Simulation summary

According to DFT-r2SCAN, NbZrPb2O6 [P4/mmm] (at 8 gigapascals) has a lattice constant a of 5.735 Å, a c-axis length of 4.059 Å, a ρ of 8.638 g/cc, a mean NN distance of 2.174 Å, a smallest first-neighbour distance of oxygen of 1.983 Å and a longest O–neighbour distance in the first coordination sphere of 2.072 Å.
At the DFT-PBE level, NiCo2RuSi8 [C2/m] (under biaxial strain of -1% in the (010) plane) shows a lattice constant a of 12.73 Å, a lattice parameter b of 3.864 Å, a c-axis length of 6.616 Å, a ρ of 5.202 g/cc, a mean NN distance of 2.316 Å and a smallest first-neighbour distance of ruthenium of 2.410 Å.
According to DFT-PBE, orthorhombic CaCl2 [Pnnm] (under biaxial strain of +1.2% in the (010) plane) has a lattice constant a of 6.478 Å and a c-axis length of 4.246 Å. Measurements on CaCl2 (Pnnm) find a = 6.24, c = 4.2 Å (on the paper's own axes).
At the DFT-PBE level, AlGaO3 [Cm] (under biaxial strain of +1% in the (001) plane) shows a lattice constant a of 12.31 Å, a lattice parameter b of 3.042 Å, a c-axis length of 5.766 Å, a ρ of 4.590 g/cc, a mean NN distance of 1.848 Å and a smallest first-neighbour distance of oxygen of 1.791 Å.
According to DFT-PBE, Zn3SeTe2 [Cmc21] (under biaxial strain of +4.5% in the (001) plane) has a lattice constant a of 4.446 Å, a lattice parameter b of 23.04 Å, a c-axis length of 6.827 Å, a ρ of 5.038 g/cc, a mean NN distance of 2.607 Å and a smallest first-neighbour distance of tellurium of 2.652 Å.
According to DFT-PBE, RuVBa2O6 [P4/mmm] has a lattice constant a of 4.033 Å, a c-axis length of 7.873 Å, a ρ of 6.777 g/cc, a mean NN distance of 2.133 Å, a smallest first-neighbour distance of oxygen of 1.873 Å and a longest O–neighbour distance in the first coordination sphere of 2.064 Å.
At the DFT-PBE level, NaInSe [P4/mmm] shows a lattice constant a of 4.146 Å, a c-axis length of 5.533 Å, a ρ of 3.785 g/cc and a mean NN distance of 2.822 Å.
At the DFT-PBE level, w-AlN (uniaxial strain ε = -1.5% along [11-20]) shows a lattice constant a of 3.127 Å, a c-axis length of 5.031 Å, a ρ of 3.227 g/cc, a mean NN distance of 1.893 Å, a smallest first-neighbour distance of aluminum of 1.893 Å and a longest Al–neighbour distance in the first coordination sphere of 1.912 Å. Measurements on unstrained AlN (P63mc) find a density of 3.25 g/cm³ (ceramic). Measurements on unstrained AlN (wurtzite, P63mc) find a = 3.111 Å.